DFT results

Y$_3$Ir$_3$Al [Cmcm, No. 63], (001)-oriented surface by RPA, on RPBE's structures -> adsorption energy ΔE$_{ads}$ of H at the random-phase approximation (RPA) level -1.14 eV
Bi$_2$TeSe$_2$ [R3m, No. 160] by r2SCAN+rVV10 -> calculated density 7.55 g/cm³, energy above the lowest-energy combination of other phases 1 meV per atom, atomisation energy per atom 2.99 eV/atom [expt.: Bi2TeSe2 (skippenite, R-3m): density = 7.94 g/cm³ (calculated from X-ray cell)]
SbS2 [C2/m] by r2SCAN+rVV10 -> K$_0$ 32 GPa
Ni2V4O9 [P-3c1] by r2SCAN+rVV10 -> calculated density 5.36 g/cm³, energy above the lowest-energy combination of other phases 13 meV per atom, atomisation energy per atom 5.99 eV/atom
Ti$_4$AlC$_2$ [Cmcm, No. 63] by r2SCAN meta-GGA -> crystal elongation from the Wulff construction 1.05, degree of flatness of the equilibrium particle shape 1.006, percentage area of the main crystallographic form in the equilibrium habit 44 %, weighted surface energy of the Wulff shape 2.13 J m⁻², E$_{form}$ (5 nm NP) -0.479 eV/atom, Wulff shape sphericity Ψ 0.91
Ba$_2$PbSb$_2$O$_8$ [R$\bar{3}$m, No. 166] by r2SCAN meta-GGA -> formation energy from the elements -1.97 eV/atom
Ca$_2$HgN [P6$_3$/mmc, No. 194] by r2SCAN meta-GGA -> calculated band gap 0.00 eV
chalcopyrite AgInSe2 [I-42d] by HSE06 hybrid DFT -> calculated E$_g$^dir 0.93 eV, calculated band gap in the presence of spin-orbit coupling 0.87 eV [expt.: band gap = 1.2 eV]
KMo$_2$SbO$_8$ [P$\bar{1}$, No. 2], (011)-oriented surface by r2SCAN meta-GGA -> E$_{surf}$ 0.19 J m⁻²
CdAlSbS [Pna2$_1$, No. 33] by r2SCAN meta-GGA -> calculated band gap 1.73 eV
Sr$_2$Pd$_2$Sn [C2/c, No. 15] by r2SCAN+rVV10 -> total magnetic moment per atom 0.00 μB/atom
AgCdInS$_3$ [I$\bar{4}$2d, No. 122], elements: metals by r2SCAN+rVV10 -> energy cost of the most favourable interchange of two atoms of different species 0.27 eV
LaMgAuP$_2$ [P3m1, No. 156], (10$\bar{1}$1)-oriented surface by r2SCAN meta-GGA (remark: may be polar) -> E$_{surf}$ 0.62 J m⁻²
ScNiSi$_3$ [Cmmm, No. 65] by r2SCAN meta-GGA -> formation energy from the elements -0.64 eV/atom
Hf3Zr5N8 [R-3m] by DFT-LDA -> total magnetic moment per atom 0.00 μB/atom
BaSbF$_5$ [Pbcm, No. 57] by r2SCAN meta-GGA -> calculated density 4.79 g/cm³, energy above the lowest-energy combination of other phases -64 meV per atom, atomisation energy per atom 4.56 eV/atom
Mn$_2$GeI$_6$ [P$\bar{3}$1m, No. 162] by r2SCAN+U+rVV10 -> total magnetic moment per atom 0.00 μB/atom
Mg$_2$GeSe$_4$ [Pnma, No. 62] by r2SCAN+rVV10 -> total magnetic moment per atom 0.00 μB/atom
NdCuS2 [P21/c], (011) surface by r2SCAN+rVV10 -> E$_{surf}$ 0.78 J m⁻²
Hf5Si4 [P41212], (100) surface by r2SCAN meta-GGA -> E$_{surf}$ 2.10 J m⁻²
AgCu$_2$PS$_4$ [Pmn2$_1$, No. 31] by r2SCAN meta-GGA -> formation energy from the elements -0.34 eV/atom
BiIn3Te2 [I4/mmm], (112) surface by r2SCAN meta-GGA -> work function Φ 4.34 eV
LuTaRu$_2$ [Fm$\bar{3}$m, No. 225] by r2SCAN meta-GGA -> K$_0$ 204 GPa
trirutile Cr$_2$WO$_6$, pH: 7 by a Pourbaix diagram (r2SCAN+U, with tabulated energies of ions and oxides) -> aqueous decomposition free energy ΔG$_{pbx}$ at 1.23 V and pH 7 0.20 eV/atom, mole fraction of constituent elements other than O and H leached or evolved as gas at 1.23 V, pH 7 100 %, volume of O-bearing solid corrosion products normalized to the volume of material consumed (pH 7, 1.23 V) 0.0